Formula & Symmetry & Functional & Remark & Result & measured \\
\hline
monoclinic ScNbO₄ & No. 5 & HSE06 & - & calculated minimum direct energy gap 4.04 eV & ScNbO4 (monoclinic wolframite-type, P2/c): band gap 4.8 eV (powder, UV-vis diffuse reflectance) \\
Rb2TiF6 & P-3m1 & HSE06 & - & calculated minimum direct energy gap 7.22 eV & - \\
Ca2ZnMoN4 & I-4 & HSE06 & - & calculated minimum direct energy gap 3.79 eV & - \\
AlCH & P4/nmm & HSE06 & - & calculated minimum direct energy gap 1.72 eV & - \\
rhombohedral LiTm₂PS₂ & No. 160 & HSE06 & 4f levels left out & calculated minimum direct energy gap 2.51 eV & - \\
rhombohedral GeTe₃I₂ & No. 166 & HSE06 & - & calculated minimum direct energy gap 1.21 eV & - \\
monoclinic Li₂CuO₂ & No. 12 & r2SCAN & - & calculated minimum direct energy gap 1.65 eV & - \\
Li3BiZn2O6 & C2/m & HSE06 & - & calculated minimum direct energy gap 3.38 eV; theoretical density 6.29 g/cm³; E_hull (compound itself excluded from the hull) 28 meV per atom & - \\
cubic MgSc₂S₄ & No. 227 & HSE06 & - & calculated minimum direct energy gap 2.63 eV & band gap 3.0 eV (powder, 300 K, optical) \\
hexagonal Na₂O₂ & No. 194 & HSE06 & - & calculated minimum direct energy gap 3.95 eV & - \\
orthorhombic Tl₂TiO₃ & No. 62 & r2SCAN+rVV10 & - & calculated minimum direct energy gap 2.16 eV & - \\
Ru2Ge3 & Pbcn & HSE06 & - & calculated minimum direct energy gap 0.87 eV & band gap 0.52 eV (orthorhombic, resistivity vs temperature) \\
monoclinic BiSbO₃ & No. 14 & r2SCAN+rVV10 & - & calculated minimum direct energy gap 2.48 eV & - \\
orthorhombic GaTeI & No. 58 & HSE06 & - & calculated minimum direct energy gap 2.37 eV & - \\
monoclinic PON & No. 9 & HSE06 & - & calculated minimum direct energy gap 7.28 eV & - \\
cubic KBaScH₆ & No. 216 & r2SCAN+rVV10 & - & calculated minimum direct energy gap 3.09 eV & - \\
NaIBr2 & R-3m & HSE06 & - & calculated minimum direct energy gap 2.13 eV & - \\
SrMgH4 & Cmc21 & HSE06 & - & calculated minimum direct energy gap 4.20 eV & - \\
InGa2AsP2 & Imm2 & HSE06 & - & calculated minimum direct energy gap 1.60 eV & - \\
monoclinic Rb₃MoN₃ & No. 12 & HSE06 & - & calculated minimum direct energy gap 2.36 eV & - \\
Na7SbS6 & R3 & HSE06 & - & calculated minimum direct energy gap 1.72 eV & - \\
tetragonal K₄PdH₄Te & No. 123 & HSE06 & - & calculated minimum direct energy gap 2.46 eV & - \\
monoclinic Sn₅SiO₄(PO₄)₂ & No. 4 & HSE06 & - & calculated minimum direct energy gap 4.02 eV & - \\
hexagonal Tl₃AsO₄ & No. 173 & r2SCAN & - & calculated minimum direct energy gap 3.09 eV & - \\
tetragonal WSI₄ & No. 79 & HSE06 & - & calculated minimum direct energy gap 1.35 eV & - \\
orthorhombic CuGe₂P₃ & No. 44 & HSE06 & - & calculated minimum direct energy gap 0.57 eV; theoretical density 4.34 g/cm³; E_hull (compound itself excluded from the hull) 7 meV per atom & CuGe2P3 (E1, F-43m): optical gap 0.9 eV (powder, 300 K, diffuse reflection); CuGe2P3 (phase not stated): density 4.318 g/cm³ \\
monoclinic Cu₂C₆N₅H₄Br & No. 9 & HSE06 & - & calculated minimum direct energy gap 2.56 eV & - \\
orthorhombic kappa-Ga₂O₃ & - & HSE06 & - & calculated minimum direct energy gap 4.28 eV & smallest direct gap 4.9 eV (ε (κ)) \\
monoclinic ThHfN₂F₂ & No. 4 & HSE06 & - & calculated minimum direct energy gap 4.27 eV; theoretical density 8.48 g/cm³ & - \\
NaBa4Bi3O12 & Im-3m & HSE06 & - & calculated minimum direct energy gap 2.13 eV & - \\
tetragonal BaCaGe & No. 129 & HSE06 & - & calculated minimum direct energy gap 0.42 eV & - \\
triclinic SbPS₄ & No. 2 & HSE06 & - & calculated minimum direct energy gap 2.79 eV & - \\